PBEsol gives Ba2TaSnO6 [P4/mmm] (+1.2% biaxial strain in the (100) plane) an average volume per atom of 14.8 Å³ per atom.

LDA predicts that MnBr2 [C2/m] has an average volume per atom of 24.4 Å³ per atom.

PET-OMAD-S (machine-learned potential) gives wurtzite indium nitride [#186] (+1.5% equibiaxial strain in (0001)) an average volume per atom of 15.8 Å³ per atom. Measurements on unstrained InN (P63mc) find a volume of 15.39 Å³/atom (diffraction).

r2SCAN gives gold(I) iodide [#186] an average volume per atom of 33.8 Å³ per atom. Experiment gives AuI (P42/ncm) a volume of 32.48 Å³/atom (diffraction).

PBEsol predicts that ordered Cd0.25Zn0.75Te [#156] (-1.2% equibiaxial strain in (0001)) has an average volume per atom of 29.0 Å³ per atom.

SevenNet-l3i5 (machine-learned potential) predicts that manganese bismuth [#194] (+2.4% equibiaxial strain in (0001)) has an average volume per atom of 24.0 Å³ per atom. In experiments on unstrained MnBi (P63/mmc), the volume is 24.50 Å³/atom (diffraction).

SevenNet-l3i5+D3(BJ) (machine-learned potential) predicts that Cs2SnPbCl3Br3 [#6] (external pressure of 1.5 GPa) has an average volume per atom of 34.2 Å³ per atom.

GFN1-xTB (tight binding) predicts that ZrSe2 [P-3m1] (-1% uniaxial strain along [1-100]) (remark: doubtful: it relaxed to a cell whose proportions differ from the given one's by over 8%) has an average volume per atom of 24.4 Å³ per atom.